crystal, symmetry, case, theory, remark, result, experiment
AlN₈ScY₆, C2/m, "ε_[001] = -1%, uniaxial", PBEsol, -, a 21.87 Å; unit-cell edge length b 3.350 Å; lattice parameter c 5.758 Å; calculated density 5.673 g/cm3; mean NN distance 2.333 Å; shortest Al nearest-neighbour distance 2.240 Å, -
Al₂BaNb₂O₁₂Pb₃, I4mm, -, r²SCAN, -, formation energy -2.56 eV atom⁻¹, -
BaO₂SSn, P4/mmm, pressure: 8 GPa, PBEsol, -, dilatation ΔV/V -6.748 %, -
Al₈BaZr, C2/m, -, LDA, doubtful: it includes the strain energy of another functional's geometry, formation energy -0.15 eV atom⁻¹, -
LaO₃Y, P3̄m1, biaxially strained by +1.5% in the (0001) plane, PBEsol, -, strain perpendicular to the (0001) plane -1.821 %, -
hcp Fe, P6₃/mmc, -, SevenNet-0 (machine-learned potential), -, atomic volume 10.3 Å^3/atom, "Fe (Im-3m): volume = 11.77 Å³/atom (300 K, diffraction)"
Bi₃LaO₈, Cm, -, r²SCAN, -, shortest La nearest-neighbour distance 2.436 Å; maximum distance from La to its first-shell neighbors 2.657 Å, -
MnCoPdNi, Pmmm, "-3% biaxial strain in the (100) plane, other dimensions held", LDA, -, magnetic moment 1.18 μ_B/atom, -
Cs2NaLaCl6, P4/mmm, -, HSE06@PBE, -, computed electronic band gap 5.33 eV, -
Hf₂Si₃Ti₂V, Pm, biaxially strained by -0.75% in the (010) plane, PBE, -, a 5.171 Å; unit-cell edge length b 3.734 Å; lattice parameter c 6.811 Å; calculated density 7.427 g/cm3; mean NN distance 2.546 Å; shortest Hf nearest-neighbour distance 2.657 Å, -
InBSb2, P-4m2, -, PBEsol, -, elastic stiffness coefficient c33 107.2 GPa; elastic stiffness coefficient c44 36.54 GPa; Hill-averaged Poisson ratio 0.305; H_V (empirical estimate) 4.224 GPa; v_L (polycrystal) 4.065 km s⁻¹; polycrystalline transverse sound velocity 2.154 km s⁻¹, -
BeBrCl, Ima2, "ε_[001] = +2%, uniaxial", LDA, -, electron effective mass 0.32 m_0, -